Compound; Symmetry; experiment; Method; Remark; Calculated band gap E_g [eV]
erbium orthovanadate; I41/amd; -; PBEsol; 4f levels left out; 2.92
orthorhombic strontium hafnate; Pnma; SrHfO3 (Pnma): band gap = 6.1 eV (film, spectroscopic ellipsometry); HSE06+D3; -; 5.90